DFT results

According to r²SCAN, PtSi₂ in Pnnm has a net moment of 0.00 μB per atom. According to r2SCAN+rVV10, AgMg2AlTe4 in I-42m has a density of 4.53 g/cm³, an energy above competing phases of 6 meV/atom and a cohesive energy of 3.28 eV/atom. According to r²SCAN, niobium indium carbide MAX phase has a density of 8.21 g/cm³, an energy above competing phases of -48 meV/atom, a cohesive energy of 6.24 eV/atom and a states at Fermi level of 0.42 per eV per atom. Measurements on it find a density of 8.3 g/cm³. According to r²SCAN, O₅₆Si₈TaV₁₅ in R3 has a density of 3.15 g/cm³, an energy above competing phases of 74 meV/atom and a cohesive energy of 6.03 eV/atom. At the r2SCAN+D4 level, I₂S₂V in P1̄ shows a shear modulus of 9 GPa and a Young's modulus of 23 GPa. According to rev-vdW-DF2, rhombohedral indium monoselenide has a density of 5.39 g/cm³ and an energy above competing phases of -19 meV/atom. Experimentally, it has a density of 5.59 g/cm³ (rhombohedral). At the r2SCAN+rVV10 level, P₄O₉ (tetraphosphorus nonaoxide) in R3̄c shows a density of 2.79 g/cm³, an energy above competing phases of 48 meV/atom and a cohesive energy of 5.11 eV/atom. According to r²SCAN, KNaO₃Ti in C2/c has a volume of 14.2 Å³ per atom. According to r2SCAN+rVV10, Au₃Pb₂ in Fdd2 has a net moment of 0.00 μB per atom. According to r²SCAN, CuS₂Sc in P3m1 has a density of 3.96 g/cm³, an energy above competing phases of -30 meV/atom and a cohesive energy of 4.95 eV/atom. At the PBEsol level, a (101) slab of Ge₂IrLa₃ in Pnma shows a work function of 2.55 eV. At the r²SCAN level, a (101̄1) slab of AlCaCu₂ in R3̄m shows a work function of 2.66 eV. According to a learned potential (on structures that it relaxed and DFT didn't), inverse spinel FeGa₂O₄ in Imma (ion: Cu, by: interstitial, directions: 1) has a migration barrier for interstitial Cu along the easiest path, by a learned potential of 0.592 eV. According to r²SCAN, cubic perovskite strontium cobaltite has a largest atomic moment of 2.28 μB, a magnetisation of 0.64 T, a size of the spin polarisation at Fermi level of 62 % and a lead of parallel spins over the best other order of 35 meV per magnetic atom. Experimentally, it has an ordered moment of 2.1 μB (cubic perovskite, polycrystal, for Co, electrochemical synthesis) and a saturation moment per atom of 0.5 μB (cubic perovskite). According to r²SCAN, AlFeSc in Cmcm has a net moment of 0.53 μB per atom. According to r²SCAN, AlCo₃Y₂ in R3̄m (ISPIN = 1) has a volume of 15.7 Å³ per atom.